## FePt6 (Immm)
SevenNet-0 (machine-learned potential) results
remark: doubtful: it relaxed to a cell whose proportions differ from the given one's by over 8%
V/N: 15.0 Å³ per atom

## MgPdO3 (R-3)
r2SCAN results
V/N: 10.5 Å³ per atom

## RbGeSbBr6 (P312)
PBEsol results
V/N: 37.5 Å³ per atom

## LaY5As6 (C2/m)
PBEsol results
V/N: 24.5 Å³ per atom

## VGeO4 (I41md)
PBEsol results
V/N: 9.6 Å³ per atom

## ordered Mg0.25Zn0.75MoO4 (C2)
r2SCAN results
V/N: 10.9 Å³ per atom

## Ca2WO5 (C2)
HSE06 results
V/N: 15.1 Å³ per atom

## CuSiO3 (Pmma)
r²SCAN+D3(BJ) results
remark: not the ground state
V/N: 11.2 Å³ per atom
expt.: CuSiO3 (R-3): volume = 15.50 Å³/atom (diffraction)

## RhPd5 (Cmmm)
PBEsol results
V/N: 14.4 Å³ per atom

## Ni2Cu (I41/amd)
MACE-MPA-0 (machine-learned potential) results
V/N: 11.3 Å³ per atom

## ThCr2Si2-type SrCo2Si2
MACE-MPA-0 (machine-learned potential) results
V/N: 16.8 Å³ per atom

## Ti2CoZn (P4/mmm)
r2SCAN results
V/N: 14.0 Å³ per atom

## Ta3MnIr4 (Cmmm)
PET-OMat-S (machine-learned potential) results
V/N: 15.4 Å³ per atom

## MgZr3Co3Ru (Cm)
MACE-MPA-0 (machine-learned potential) results
V/N: 15.9 Å³ per atom

## MnPtSe4 (P2/m)
SCAN+rVV10 results
V/N: 21.2 Å³ per atom

## Y3AlInN5 (Imm2)
r2SCAN results
V/N: 13.2 Å³ per atom